First-principles data

1. rock-salt NaI: DFT (PBEsol) shear modulus (Hill average) 9.13 GPa, Young's modulus (Hill average) 23.25 GPa, elastic constant C11 36.05 GPa, elastic constant C12 7.62 GPa, elastic constant C44 6.74 GPa, highest zone-centre vibration of the computed cell 128.3 cm⁻¹; vs experiment: shear modulus 8.4 GPa, Young's modulus 22 GPa, C11 30.25 GPa (NaCl structure, single crystal, 298 K, adiabatic, ultrasonic), C12 8.8 GPa (NaCl structure, single crystal, 298 K, adiabatic, ultrasonic), C44 7.36 GPa (rocksalt)
2. NaCl-type RbBr: DFT (PBE) shear modulus (Hill average) 6.35 GPa, Young's modulus (Hill average) 16.18 GPa, elastic constant C11 27.26 GPa, elastic constant C12 4.30 GPa, elastic constant C44 4.17 GPa, Poisson's ratio (Hill average) 0.275; vs experiment: shear modulus 6.46 GPa (NaCl structure, polycrystal, 298 K, Voigt-Reuss-Hill average of single-crystal constants, from single-crystal elastic constants), Young's modulus 17 GPa (polycrystal, 298 K), C11 31.7 GPa (single crystal, 298 K, adiabatic), C12 5 GPa (295 K), C44 3.84 GPa (NaCl type, single crystal, 298 K, adiabatic), Poisson's ratio 0.296 (298 K, adiabatic, Hill average of single-crystal elastic constants, ultrasonic)
3. HfTaC2 (P-6m2): MACE-MPA-0 (machine-learned potential) shear modulus (Hill average) 78.97 GPa, Young's modulus (Hill average) 214.8 GPa, Poisson's ratio (Hill average) 0.360, longitudinal speed of sound in a polycrystal 5.567 km/s, transverse speed of sound in a polycrystal 2.605 km/s, elastic Debye temperature 365.1 K; vs experiment: HfTaC2 (alloy, Fm-3m): Young's modulus 559.3 GPa
4. TiMo (Pm-3m): EAM (force field) shear modulus (Hill average) 85.56 GPa, Young's modulus (Hill average) 221.2 GPa, elastic constant C11 265.4 GPa, elastic constant C12 134.1 GPa, elastic constant C44 102.1 GPa, Poisson's ratio (Hill average) 0.293
5. OsO2 (P42/mnm): PET-OMAD-S (machine-learned potential) shear modulus (Hill average) 83.11 GPa, Young's modulus (Hill average) 227.5 GPa, elastic constant C11 307.9 GPa, elastic constant C12 280.4 GPa, elastic constant C13 217.9 GPa, elastic constant C33 618.5 GPa
6. ZrV3 (Fm-3m): SevenNet-0 (machine-learned potential) shear modulus (Hill average) 14.23 GPa, Young's modulus (Hill average) 41.24 GPa, highest zone-centre vibration of the computed cell 208.6 cm⁻¹, energy of mixing from V and Zr in the Im-3m structure 249.3 meV/atom, Poisson's ratio (Hill average) 0.449, longitudinal speed of sound in a polycrystal 4.899 km/s
7. BeNi (Pm-3m): DFT (PBEsol) shear modulus (Hill average) 100.0 GPa, Young's modulus (Hill average) 256.7 GPa, elastic constant C11 270.6 GPa, elastic constant C12 160.7 GPa, elastic constant C44 149.3 GPa, Poisson's ratio (Hill average) 0.283; vs experiment: Young's modulus 186 GPa
8. TiMoC (R3m): SevenNet-l3i5 (machine-learned potential) shear modulus (Hill average) 61.74 GPa, Young's modulus (Hill average) 167.1 GPa, elastic constant C11 287.2 GPa, elastic constant C12 133.6 GPa, elastic constant C13 149.7 GPa, elastic constant C33 266.9 GPa